DFT results

formula  symmetry  case  method  remark  volume per atom [A^3/atom]  measured
Ag3La2Si  Pmm2  -  AM05  -  23  -
WTi3N2  Imma  -  LDA  -  12  -
AlGa4P3Sb2  R3m  -  HISS  -  23  -
PbCsO6I  P312  -  PBEsol+D3  -  19  -
WNi2  Immm  -2% biaxial strain in the (001) plane  HSE06  -  12  -
CrV2Nb3  Cmmm  biaxial ε∥ = +1.2%, (001) plane  r2SCAN  -  16  -
ZnCdMg2O4  P-42m  -  PBEsol  -  13  -
In3AuTi4  P4/mmm  -  PBEsol  -  18  -
BiAlF6  R-3  at 4 GPa  PBEsol+D3  -  12  -
GaSbSeTe2  C2/m  -  r2SCAN+rVV10  -  31  -
Cu4CdSrO6  Pmm2  biaxial ε∥ = +3.6%, (001) plane  r2SCAN+D3(BJ)  -  13  -
In2B3P5  Imm2  -  PET-OMAD-S (machine-learned potential)  -  16  -
CdHg4SSe4  Imm2  -  r2SCAN  -  29  -
Rb2SCl6  Fm-3m  under uniaxial strain of +1% in the [111] direction  PET-OMat-S (machine-learned potential)  -  30  -
Ba3TiSn2O9  P-3m1  -  AM05  -  14  -
Pb2Ag2Ba  I4/mmm  -  HSE12s+SOC  -  29  -
Co2Sn2Si  P-3m1  -  r2SCAN  -  17  -
CuAgSb2  Amm2  -  PET-OMat-S (machine-learned potential)  -  24  -
ZnNi2Sc3  P4/mmm  biaxial ε∥ = -2.4%, (100) plane  HSE06  -  16  -
Al4NSb3  I-42m  under uniaxial strain of +4.5% in the [110] direction  HSE06  -  23  -
ZrLu2N2  R-3m  -  optB88-vdW  -  16  -
SiO2  I-42d  under uniaxial strain of +2% in the [110] direction  PET-MAD-S 1.6+D3(BJ) (machine-learned potential)  -  15  unstrained SiO2 (P3221): volume 12.56 Å³/atom (298 K, diffraction)
SnTi2N  R-3m  -  HISS  -  14  -
CdZr2  P6_3/mmc  -  vdW-DF-cx  -  21  -
TlSe-type GaInTe2  -  biaxial ε∥ = -1%, (110) plane  r2SCAN  -  31  -
Al3Ga2P5  R3m  under an applied pressure of 2 GPa  GFN1-xTB (tight binding)  -  21  -
InAsO4  Cmcm  -  r2SCAN  -  13  -
HgCd4SSe4  R3m  -  r2SCAN  -  28  -
KAsF6  R-3  -  SevenNet-0 (machine-learned potential)  -  15  volume 14.17 Å³/atom (291 K, diffraction)
BiY2O2  I4/mmm  under uniaxial strain of +3% in the [100] direction  r2SCAN  doubtful: the k-mesh, or the interpolation on it, may be too coarse  20  -
AlB4As5  R3m  -  PBEsol+D4  -  15  -
PbPtAsO6  P312  -  MACE-MPA-0 (machine-learned potential)  -  14  -